DFT results

Ba2ZnN2 [I4/mmm] was studied in SevenNet-0 (machine-learned potential), where its volume equals 23.2 Å³/atom. In experiments on it, the volume is 22.51 Å³/atom (diffraction). Within LDA, ordered Sn0.5Ge0.5O [Cm, monoclinic] is found to have a mean electron mass of 0.34 m_e. Within r²SCAN, ordered Sc0.5In0.5N [R-3m, rhombohedral] (under biaxial strain of +2% in the (0001) plane) is found to have a theoretical smallest direct gap of 2.480 eV. Sc2LuAlO6 [P-6m2, hexagonal] ([0001] axis strained uniaxially by -1.5%) was studied in PET-OMat-S (machine-learned potential), where its volume equals 12.1 Å³/atom. Within HSE06@PBE, a sheet of Bi3SbTe6 (+2% uniaxial strain along a shortest lattice vector) is found to have a theoretical smallest direct gap of 1.542 eV. B20 cobalt monosilicide (under biaxial strain of -3% in the (001) plane) was studied in HSEsol, where its theoretical band gap equals 0.00 eV. Within r²SCAN, Cr2MoN3 [Immm, orthorhombic] (remark: doubtful: it includes the strain energy of another functional's geometry) is found to have an energy of formation of -0.61 eV/atom. BeMnFeNi [P1] was studied in GGA-PBE, where its volume equals 10.4 Å³/atom. KScPb2O6 [Amm2, orthorhombic] (under 10 GPa) was studied in r²SCAN, where its volume equals 14.0 Å³/atom. Within GGA-PBE, Ba2PbZr3O9 [P4/mmm, tetragonal] (remark: doubtful) is found to have a mean distance to the nearest neighbour of 2.273 Å, a lattice constant c of 12.62 Å and a mean distance from the Zr site to its 6 nearest neighbours of 2.104 Å. Within revTPSS, W3Al5 [P4/mmm, tetragonal] is found to have a volume of 15.0 Å³/atom. Within MACE-MPA-0 (machine-learned potential), GaAlP2 [R3m] (remark: without LO-TO splitting) is found to have a top optical phonon of 417 cm-1. Within MACE-MPA-0 (machine-learned potential), MoSiC2 [P-4m2, tetragonal] (remark: without LO-TO splitting) is found to have a top optical phonon of 706 cm-1. ordered W0.5Mo0.5N [P3m1, trigonal] (under biaxial strain of -4.5% in the (0001) plane) was studied in GGA-PBE, where its density of states within about 0.2 eV of the Fermi level equals 0.379 states/eV per atom, its energy relative to the unstrained cell equals 107.3 meV/atom and its mean in-plane stress, positive in tension equals -40.18 GPa. Within PBE+D3(BJ), WMoS3Se [P3m1] (-0.5% biaxial strain in the (0001) plane) is found to have a volume of 17.8 Å³/atom. Within PET-MAD-S 1.6+D3(BJ) (machine-learned potential), Al3PAs2 [I-4m2, tetragonal] (under uniaxial strain of +2.25% in the [100] direction, other dimensions fixed) is found to have an energy relative to the unstrained cell of 4.567 meV/atom and a uniaxial stress, positive in tension of 2.962 GPa. SiSSe [P3m1, trigonal] was studied in LDA, where its hole mass (harmonic mean over directions) equals 0.554 m_e. Mg2Zn4SSe5 [P3m1, trigonal] (under biaxial strain of +1.6% in the (0001) plane) was studied in PW91, where its theoretical band gap equals 1.46 eV. Within HSE03, cubic LaAlO3 [Pm-3m] (+2% biaxial strain in the (111) plane, other dimensions held) is found to have a theoretical band gap of 4.43 eV. Measurements on unstrained LaAlO3 (perovskite) find a band gap of 5.6 eV (d-state bandgap). Within RPBE, HfZr2GeS8 [Pmm2, orthorhombic] is found to have a mean electron mass of 0.40 m_e. Within GGA-PBE, WSi3C4 [P3m1] (+2.25% biaxial strain in the (0001) plane, other dimensions held) is found to have a density of states within about 0.4 eV of the Fermi level of 0.197 states/eV per atom, an energy relative to the unstrained cell of 17.96 meV/atom and a mean in-plane stress, positive in tension of 10.96 GPa. FeIr3Ni2 [P3m1, trigonal] was studied in r²SCAN, where its density of states within about 0.2 eV of the Fermi level equals 1.370 states/eV per atom. BaSrIn4As4 [P-3m1, trigonal] was studied in RPBE, where its theoretical band gap equals 0.00 eV. SrAl2TiO6 [R32, rhombohedral] (in the unit cell of SrAl2ZrO6) was studied in r²SCAN, where its mean distance to the nearest neighbour equals 1.921 Å and its mean distance from the Ti site to its 3 nearest neighbours equals 1.925 Å. CaPbS2 [P4/mmm, tetragonal] was studied in GGA-PBE (remark: doubtful), where its mean electronic relative permittivity equals 10.50 and its long-wavelength refractive index (mean over directions) equals 3.240. Within PET-OMat-S (machine-learned potential), Ni6AuHg [P-6m2] is found to have an elastic constant C44 of 39.82 GPa. Within GGA-PBE, titanium nitride [Fm-3m, cubic] (in the unit cell of TiC) is found to have a density of states within about 0.2 eV of the Fermi level of 0.465 states/eV per atom, a mean Fermi velocity of 6.544 10⁵ m/s, a shear modulus (Hill average) of 156.7 GPa, a Young's modulus (Hill average) of 377.7 GPa, an elastic constant C11 of 431.9 GPa and an elastic constant C12 of 104.6 GPa. In the lab, unstrained TiN (Fm-3m) shows a shear modulus of 173 GPa (Brillouin scattering) and a Young's modulus of 450 GPa (298 K). In the lab, unstrained TiN (cubic, Fm-3m) shows a C11 of 625 GPa and a C12 of 165 GPa. Hg3Bi2 [P-3m1] was studied in PET-OMAD-S (machine-learned potential) (remark: doubtful: it relaxed to a cell whose proportions differ from the given one's by over 8%), where its volume equals 28.8 Å³/atom. Ga2AlAs3 [Imm2, orthorhombic] (under biaxial strain of -2% in the (001) plane) was studied in GFN1-xTB (tight binding), where its lowest optical phonon at the zone centre (negative if imaginary) equals 57.06 cm⁻¹. Within GGA-PBE, ZrO2 [P42/nmc] (-2.4% biaxial strain in the (001) plane) is found to have a volume of 11.0 Å³/atom. In experiments on unstrained ZrO2 (P42/nmc), the volume is 11.16 Å³/atom (diffraction). Within GGA-PBEsol, Pt3Fe [R-3m] is found to have a volume of 14.3 Å³/atom. Experimentally, Pt3Fe (Pm-3m) has a volume of 14.42 Å³/atom (diffraction). Within Tersoff (force field), ordered Ge0.75Si0.25 [P3m1, trigonal] ([0001] axis strained uniaxially by -0.5%) (remark: without LO-TO splitting) is found to have a top optical phonon of 431 cm-1.